{"compound": "wulfenite (PbMoO4)", "method": "r2SCAN", "density ρ [g/cm3]": 6.788, "mean NN distance [angstrom]": 1.918, "a-axis length [angstrom]": 5.461, "unit-cell edge length c [angstrom]": 12.05, "average nearest-neighbor distance around Mo (CN = 4) [angstrom]": 1.780, "measured": "density 6.9 g/cm³ (wulfenite, 298 K), a = 5.42, c = 12.1 Å (wulfenite)"}
{"compound": "intermetallic LiAg3", "space_group": "Pm-3m", "method": "PBEsol", "density ρ [g/cm3]": 8.584, "mean NN distance [angstrom]": 2.828, "a-axis length [angstrom]": 3.999, "average nearest-neighbor distance around Li (CN = 12) [angstrom]": 2.828, "average nearest-neighbor distance around Ag (CN = 12) [angstrom]": 2.828}
{"compound": "yttrium indium aluminum nitride YInAl10N12", "space_group": "P-1", "method": "PBE", "density ρ [g/cm3]": 4.686, "mean NN distance [angstrom]": 2.008, "a-axis length [angstrom]": 5.952, "b-axis length [angstrom]": 6.698, "unit-cell edge length c [angstrom]": 6.709, "average nearest-neighbor distance around Y (CN = 6) [angstrom]": 2.259}
{"compound": "magnesium cadmium zinc oxide Mg2CdZn3O6", "space_group": "Pm", "method": "PBE", "density ρ [g/cm3]": 5.916, "mean NN distance [angstrom]": 2.146, "a-axis length [angstrom]": 5.383, "b-axis length [angstrom]": 3.098, "unit-cell edge length c [angstrom]": 7.629, "∠(a, c) of the conventional cell [degrees]": 90.11}
{"compound": "Cu4SeSO10", "space_group": "Cm", "method": "PBE", "density ρ [g/cm3]": 4.182, "mean NN distance [angstrom]": 1.712, "a-axis length [angstrom]": 9.594, "b-axis length [angstrom]": 6.512, "unit-cell edge length c [angstrom]": 8.023, "∠(a, c) of the conventional cell [degrees]": 123.7}
{"compound": "sodium lithium carbide NaLi2C3", "space_group": "Imm2", "method": "r2SCAN", "density ρ [g/cm3]": 1.397, "mean NN distance [angstrom]": 1.785, "a-axis length [angstrom]": 4.954, "b-axis length [angstrom]": 12.20, "unit-cell edge length c [angstrom]": 5.732, "average nearest-neighbor distance around Li (CN = 7) [angstrom]": 2.471}
{"compound": "cadmium mercury telluride Cd3HgTe4", "space_group": "P-43m", "method": "LDA", "density ρ [g/cm3]": 6.651, "mean NN distance [angstrom]": 2.767, "a-axis length [angstrom]": 6.396, "average nearest-neighbor distance around Cd (CN = 4) [angstrom]": 2.765, "average nearest-neighbor distance around Hg (CN = 4) [angstrom]": 2.783}
{"compound": "InAl2GaO6", "space_group": "R3", "method": "PBEsol", "density ρ [g/cm3]": 5.654, "mean NN distance [angstrom]": 1.922, "a-axis length [angstrom]": 5.035, "unit-cell edge length c [angstrom]": 13.43, "average nearest-neighbor distance around Al (CN = 6) [angstrom]": 1.942, "average nearest-neighbor distance around Ga (CN = 6) [angstrom]": 2.009}
{"compound": "NaKHCl", "space_group": "I-4m2", "method": "PBEsol", "density ρ [g/cm3]": 1.772, "mean NN distance [angstrom]": 2.649, "a-axis length [angstrom]": 5.773, "unit-cell edge length c [angstrom]": 11.08, "average nearest-neighbor distance around Cl (CN = 6) [angstrom]": 2.920, "average nearest-neighbor distance around H (CN = 6) [angstrom]": 2.785}
{"compound": "MnNiCo2Pd12", "space_group": "I4/mmm", "method": "PBEsol", "density ρ [g/cm3]": 11.32, "mean NN distance [angstrom]": 2.663, "a-axis length [angstrom]": 5.378, "unit-cell edge length c [angstrom]": 15.30, "average nearest-neighbor distance around Mn (CN = 12) [angstrom]": 2.706, "average nearest-neighbor distance around Ni (CN = 12) [angstrom]": 2.699}
{"compound": "BaSrOI2", "space_group": "Ima2", "method": "PBE", "density ρ [g/cm3]": 4.642, "mean NN distance [angstrom]": 2.871, "a-axis length [angstrom]": 6.750, "b-axis length [angstrom]": 7.725, "unit-cell edge length c [angstrom]": 13.58, "average nearest-neighbor distance around Sr (CN = 2) [angstrom]": 2.392}
{"compound": "PbSiSn2", "space_group": "Cm", "method": "PBEsol", "density ρ [g/cm3]": 6.118, "mean NN distance [angstrom]": 2.678, "a-axis length [angstrom]": 14.88, "b-axis length [angstrom]": 4.473, "unit-cell edge length c [angstrom]": 7.824, "∠(a, c) of the conventional cell [degrees]": 99.68}
{"compound": "InBiSb2Se2Te4", "space_group": "Pm", "method": "PBE", "density ρ [g/cm3]": 6.169, "mean NN distance [angstrom]": 2.906, "a-axis length [angstrom]": 7.399, "b-axis length [angstrom]": 4.275, "unit-cell edge length c [angstrom]": 10.69, "∠(a, c) of the conventional cell [degrees]": 100.5}
{"compound": "MgGeO3 ilmenite", "method": "PBEsol", "density ρ [g/cm3]": 4.922, "mean NN distance [angstrom]": 1.902, "a-axis length [angstrom]": 4.962, "unit-cell edge length c [angstrom]": 13.76, "average nearest-neighbor distance around Ge (CN = 6) [angstrom]": 1.916, "measured": "density 4.97 g/cm³ (ilmenite), a = 4.938, c = 13.743 Å (diffraction)"}
{"compound": "CdZnGeO4", "space_group": "Pmma", "method": "PBE", "density ρ [g/cm3]": 6.130, "mean NN distance [angstrom]": 1.975, "a-axis length [angstrom]": 6.125, "b-axis length [angstrom]": 3.145, "unit-cell edge length c [angstrom]": 8.842, "average nearest-neighbor distance around Ge (CN = 6) [angstrom]": 1.991}
{"compound": "Ga2AlInS6", "space_group": "R3", "method": "PBEsol", "density ρ [g/cm3]": 4.215, "mean NN distance [angstrom]": 2.404, "a-axis length [angstrom]": 6.216, "unit-cell edge length c [angstrom]": 16.73, "average nearest-neighbor distance around Al (CN = 6) [angstrom]": 2.431, "average nearest-neighbor distance around In (CN = 6) [angstrom]": 2.598}
{"compound": "KAgIn2Se4", "space_group": "I-4", "method": "PBE", "density ρ [g/cm3]": 4.468, "mean NN distance [angstrom]": 2.708, "a-axis length [angstrom]": 6.814, "unit-cell edge length c [angstrom]": 11.09, "average nearest-neighbor distance around Ag (CN = 4) [angstrom]": 2.760, "average nearest-neighbor distance around K (CN = 4) [angstrom]": 3.145}
{"compound": "BaSrZrTiO6", "space_group": "F-43m", "method": "LDA", "density ρ [g/cm3]": 5.891, "mean NN distance [angstrom]": 2.139, "a-axis length [angstrom]": 8.035, "average nearest-neighbor distance around Ba (CN = 12) [angstrom]": 2.841, "average nearest-neighbor distance around Sr (CN = 12) [angstrom]": 2.841}
{"compound": "In6Se3Te2S", "space_group": "Cm", "method": "PBE+D3(BJ)", "density ρ [g/cm3]": 5.434, "mean NN distance [angstrom]": 2.657, "a-axis length [angstrom]": 7.112, "b-axis length [angstrom]": 12.31, "unit-cell edge length c [angstrom]": 8.782, "∠(a, c) of the conventional cell [degrees]": 105.4}
{"compound": "magnesium cadmium oxide MgCd5O6", "space_group": "P3m1", "method": "PBE", "density ρ [g/cm3]": 5.849, "mean NN distance [angstrom]": 2.159, "a-axis length [angstrom]": 3.590, "unit-cell edge length c [angstrom]": 17.36, "average nearest-neighbor distance around Cd (CN = 4) [angstrom]": 2.211}
{"compound": "magnesium zinc cadmium oxide MgZnCd4O6", "space_group": "Cm", "method": "PBEsol", "density ρ [g/cm3]": 6.015, "mean NN distance [angstrom]": 2.044, "a-axis length [angstrom]": 6.076, "b-axis length [angstrom]": 10.53, "unit-cell edge length c [angstrom]": 5.481, "∠(a, c) of the conventional cell [degrees]": 90.07}
{"compound": "barium strontium tin oxide BaSr3Sn4O8", "space_group": "P1", "method": "PBEsol", "density ρ [g/cm3]": 5.905, "mean NN distance [angstrom]": 2.211, "a-axis length [angstrom]": 5.118, "b-axis length [angstrom]": 5.230, "unit-cell edge length c [angstrom]": 10.55, "average nearest-neighbor distance around Ba (CN = 6) [angstrom]": 2.751}
{"compound": "LiSbSe2", "space_group": "P2_1/m", "method": "PBE", "density ρ [g/cm3]": 4.802, "mean NN distance [angstrom]": 2.659, "a-axis length [angstrom]": 5.810, "b-axis length [angstrom]": 5.748, "unit-cell edge length c [angstrom]": 5.941, "∠(a, c) of the conventional cell [degrees]": 92.30}
{"compound": "magnesium zinc cadmium telluride Mg4Zn3CdTe8", "space_group": "R3m", "method": "PBEsol", "density ρ [g/cm3]": 4.722, "mean NN distance [angstrom]": 2.689, "a-axis length [angstrom]": 8.899, "unit-cell edge length c [angstrom]": 21.94, "average nearest-neighbor distance around Cd (CN = 4) [angstrom]": 2.798, "average nearest-neighbor distance around Zn (CN = 4) [angstrom]": 2.667}
{"compound": "Bi2Sb2SeS3Te2", "space_group": "Pm", "method": "PBE+D3(BJ)", "density ρ [g/cm3]": 6.574, "mean NN distance [angstrom]": 2.801, "a-axis length [angstrom]": 7.101, "b-axis length [angstrom]": 4.099, "unit-cell edge length c [angstrom]": 9.762, "∠(a, c) of the conventional cell [degrees]": 104.0}
{"compound": "Hf2TiSi3C6", "space_group": "P31m", "method": "PBE", "density ρ [g/cm3]": 6.092, "mean NN distance [angstrom]": 1.946, "a-axis length [angstrom]": 5.770, "unit-cell edge length c [angstrom]": 5.305, "average nearest-neighbor distance around Hf (CN = 4) [angstrom]": 2.132, "average nearest-neighbor distance around Ti (CN = 4) [angstrom]": 2.007}
{"compound": "Sr3CaHf2Sn2O12", "space_group": "P-4", "method": "PBEsol", "density ρ [g/cm3]": 6.866, "mean NN distance [angstrom]": 2.152, "a-axis length [angstrom]": 5.668, "unit-cell edge length c [angstrom]": 8.200, "average nearest-neighbor distance around Sr (CN = 8) [angstrom]": 2.708, "average nearest-neighbor distance around Ca (CN = 8) [angstrom]": 2.665}
{"compound": "Ca2GeSn3O6", "space_group": "Cm", "method": "PBEsol", "density ρ [g/cm3]": 4.825, "mean NN distance [angstrom]": 2.110, "a-axis length [angstrom]": 10.65, "b-axis length [angstrom]": 5.411, "unit-cell edge length c [angstrom]": 7.426, "∠(a, c) of the conventional cell [degrees]": 103.4}
{"compound": "potassium sodium gallium telluride KNaGa2Te4", "space_group": "I422", "method": "PBEsol", "density ρ [g/cm3]": 5.038, "mean NN distance [angstrom]": 2.844, "a-axis length [angstrom]": 8.284, "unit-cell edge length c [angstrom]": 6.839, "average nearest-neighbor distance around Ga (CN = 4) [angstrom]": 2.652}
{"compound": "lithium copper silver sulfide Li4CuAg3S4", "space_group": "I-42m", "method": "PBEsol", "density ρ [g/cm3]": 4.569, "mean NN distance [angstrom]": 2.468, "a-axis length [angstrom]": 5.805, "unit-cell edge length c [angstrom]": 11.72, "average nearest-neighbor distance around Cu (CN = 10) [angstrom]": 2.722, "average nearest-neighbor distance around Ag (CN = 10) [angstrom]": 2.770}
{"compound": "LiAg3Cl4", "space_group": "Pm-3m", "method": "PBEsol", "density ρ [g/cm3]": 4.976, "mean NN distance [angstrom]": 2.701, "a-axis length [angstrom]": 5.402, "average nearest-neighbor distance around Li (CN = 6) [angstrom]": 2.701, "average nearest-neighbor distance around Ag (CN = 6) [angstrom]": 2.701}
{"compound": "barium titanium hafnium oxide Ba2TiHfO6", "space_group": "Fm-3m", "method": "PBEsol", "density ρ [g/cm3]": 7.428, "mean NN distance [angstrom]": 2.167, "a-axis length [angstrom]": 8.112, "average nearest-neighbor distance around Ba (CN = 12) [angstrom]": 2.869}